Simulation summary

mohite (SnCu$_{2}$S$_{3}$) by r2SCAN meta-GGA -> enthalpy of formation -0.42 eV atom⁻¹ [expt.: formation enthalpy -263.8 kJ/mol (powder, measured enthalpy of 2CuS + SnS reaction)]
ZnB₂S₄ (I4̄) by r2SCAN, on the structure from r2SCANh -> high-frequency dielectric constant calculated with r2SCAN 6.11